Computed values

| crystal | space group | system | experimental value | functional | remark | ω_max(Γ) [cm-1] |
|---|---|---|---|---|---|---|
| wurtzite InN | P63mc | +0.75% uniaxial strain along [1-100] | InN (F-43m): highest zone-centre phonon 457 cm⁻¹ (film, Raman scattering) | LDA | without LO-TO splitting | 579 |
| Mo2SSe3 | - | sheet | - | GFN1-xTB (tight binding) | without LO-TO splitting | 356 |
| Sc₂GaN₃ | P3̄m1 | (0001)-plane biaxial strain: -0.75% | - | MACE-MPA-0 (machine-learned potential) | without LO-TO splitting | 631 |
| ordered Zn₀.₅Hg₀.₅S | P4̄m2 | uniaxial strain ε = -0.75% along [100] | - | GGA-PBEsol | without LO-TO splitting | 301 |
| ordered Ta₀.₂₅Nb₀.₇₅As₀.₅P₀.₅ | Cm | uniaxial strain ε = -0.8% along [010] | - | GGA-PBE | without LO-TO splitting | 379 |
| Ga₂BP₃ | Imm2 | - | - | GGA-PBEsol | without LO-TO splitting | 695 |
| ordered In₀.₇₅Ga₀.₂₅P₀.₅As₀.₅ | Pmm2 | - | - | LDA | without LO-TO splitting | 335 |
| Ba2AsTaO6 | Fm-3m | - | - | LDA | without LO-TO splitting | 793 |
| Sr₂ZnN₂ | I4/mmm | +2% biaxial strain parallel to (001), zero out-of-plane strain | - | GGA-PBEsol | without LO-TO splitting | 659 |
| MgLu₂O₄ | I4/mmm | 1.5 GPa | - | MACE-MPA-0+D3(BJ) (machine-learned potential) | without LO-TO splitting | 937 |
| 2H-SiC | - | starting from the wurtzite structure | SiC (3-layer polytype, F-43m): highest zone-centre phonon 795 cm⁻¹ (Raman) | PBE+D3(BJ) | without LO-TO splitting | 836 |
| Ga₂AlP₃ | P3m1 | (0001)-plane biaxial strain: -1.2% | - | GFN1-xTB (tight binding) | without LO-TO splitting | 401 |
| hcp Cu | P63/mmc | -2.4% biaxial strain in the (11-20) plane | - | GFN1-xTB (tight binding) | without LO-TO splitting | 167 |
| Hf₂TaNi₂Si₃ | Cm | - | - | SevenNet-0 (machine-learned potential) | without LO-TO splitting | 421 |
| SrBi₂O₆ | P3̄1m | uniaxial strain ε = +1.5% along [0001] | - | BLYP | without LO-TO splitting | 495 |
| NaF | Fm3̄m | in the unit cell of AgF | unstrained NaF (rock-salt, Fm-3m): zone-centre TO phonon 239 cm⁻¹ (neutron scattering) | PBE+D3 | without LO-TO splitting | 111 |